Computed values

HSE06 predicts that V6IrAl [Pm-3] has a volume of 13.3 Å³/atom.

r²SCAN predicts that Ir6SiGe [I-42m] (+2.25% uniaxial strain along [001]) has a volume of 14.1 Å³/atom.

PET-OMat-S (machine-learned potential) predicts that ordered Zn0.5Cd0.5Se [P4/mmm] has a volume of 21.8 Å³/atom.

rev-vdW-DF2 gives HfSnS4 [C2/m] a volume of 22.8 Å³/atom.

LDA predicts that CuSc2O [R3m] (biaxial ε∥ = +1.5%, (0001) plane) has a volume of 13.9 Å³/atom.

HSE06 predicts that LuSbO2 [C2/m] has a volume of 16.8 Å³/atom.

As measured, IrPb (P63/mmc) has a volume of 19.21 Å³/atom (diffraction). HSE06 gives IrPb [Cmcm] a volume of 20.7 Å³/atom.

PBEsol predicts that Hg2Ga2O5 [R3m] has a volume of 12.8 Å³/atom.

TPSS gives ZrNiCuAl [F-43m] (biaxial ε∥ = +0.75%, (001) plane) a volume of 14.5 Å³/atom.

PET-OMat-S (machine-learned potential) gives Ga2Al5As2Sb5 [R3m] (-1.2% uniaxial strain parallel to [0001]) a volume of 28.0 Å³/atom.

PBEsol predicts that PbCd4Se5 [I-4] has a volume of 30.0 Å³/atom.

LDA gives Ga3AlAsSb2P [Pm] a volume of 24.2 Å³/atom.

Measurements on Au5Sn (R32) find a volume of 17.88 Å³/atom (diffraction). LDA gives Au5Sn [R32] a volume of 17.6 Å³/atom.

PBEsol predicts that CsCa4As3 [P4/mmm] has a volume of 35.0 Å³/atom.

HSE06 gives Pd2Cd5Ag [Cmmm] a volume of 18.4 Å³/atom.

HSE06 predicts that Ni3SnN [Pm-3m] (biaxial ε∥ = -1.5%, (111) plane) has a volume of 11.4 Å³/atom.

r2SCAN+D4 gives MgGa5O8 [F-43m] a volume of 10.6 Å³/atom.

PET-OMat-S (machine-learned potential) gives ordered PbSi0.5Ge1.5 [P3m1] a volume of 29.4 Å³/atom.

rev-vdW-DF2 predicts that Ti4Fe [I4/m] (P = 12 GPa) has a volume of 13.9 Å³/atom.

HSE06 gives LaPdZnGe2 [I-4m2] a volume of 19.3 Å³/atom.

PET-OMat-S (machine-learned potential) predicts that Na2ThAs2 [P-3m1] (-1.2% biaxial strain in the (11-20) plane) has a volume of 26.3 Å³/atom.

PET-OMat-S (machine-learned potential) predicts that ZnHg3SeTe3 [R3m] has a volume of 33.5 Å³/atom.

PET-OMat-S (machine-learned potential) gives CoPb2 [I4/mcm] a volume of 21.8 Å³/atom.

HSE06 gives AuGe [P6_3/mmc] a volume of 19.6 Å³/atom.